We ran r2SCAN on rhombohedral Al₂O₁₅Re₂V₂ in #166 and found that its density is 3.78 g/cm³, its energy above the convex hull of competing phases is -1 meV per atom and its cohesive energy of the solid is 5.89 eV per atom.

We ran PET-MAD on the (201) surface of tetragonal MgNi₂Pr₂ in #127 and found that its E_ads(N₂, molecular) (MLIP energies and geometries) is -1.30 eV.

We ran our DFT code (r2SCAN) on ZnTe grown at 1000 °C (anion share 1) with Na at a doping level of 10^17.5 cm⁻³ and found that its log₁₀ of the hole density in cm⁻³ is 19.47, its acceptor ionization energy is 0.0447 eV, its log10 of the compensating charge concentration in cm⁻³ is 15.59 and its supersaturation in energy terms is -0.376 eV.

When ScO(OH) in Pnma is calculated with r2SCAN+rVV10, the enthalpy of formation is -2.8 eV per atom. Experimentally, ScO(OH) (orthorhombic) has a formation enthalpy of -1093.3 kJ/mol (298 K).

We ran r2SCAN on calcite-type AlBO3 in R-3c and found that its average volume per atom is 8 Å3/atom. Experiment gives AlBO3 (R-3c) a volume of 7.91 Å³/atom (diffraction).

We ran HSE06 defect energies with mass action on WSe₂ grown at 1100 °C (anion share 0.55) with Ta at a doping level of 10^20.7 cm⁻³ (remark: an upper limit) and found that its log10 of the compensating charge concentration in cm⁻³ is 12.

When beta-boron oxide in #36 is calculated with r2SCAN, the total magnetic moment per atom is 0.0 Bohr magnetons per atom.

We ran PBEsol on hexagonal Ag₂In₃La₃Pd in #189 and found that its total magnetic moment per atom is 0.0 Bohr magnetons per atom.

When the (001) surface of monoclinic Cu₂Pt₁₃Zn₅ in #10 is calculated with r2SCAN, the surface energy γ is 1.5 J m⁻².

We ran learned potential, on a structure that it relaxed and DFT didn't on the (0001) surface of rhombohedral As₃Rh₄Te₂ in #160 and found that its O adsorption energy from a machine-learned potential (structure relaxed with the same potential) is 2.33 eV, its energy of adsorption of OOH from a machine-learning force field (MLFF) at the MLFF-relaxed geometry is 4.64 eV and its oxygen adsorption energy minus OOH adsorption energy, relaxed and evaluated with a machine-learning interatomic potential is -2.32 eV.

We ran r2SCAN on Ba12Ni7 in R-3m and found that its enthalpy of formation is 0.2 eV per atom.

We ran VASP (PBE-D3) on LAU-type SiO₂ (235 K, 1 bar) (unary Kr adsorption) and found that its barrier to molecular transport through the crystal is 6.94 RT and its log10 of the zero-pressure isotherm slope (Henry constant) in mmol/(g bar) is 2.15.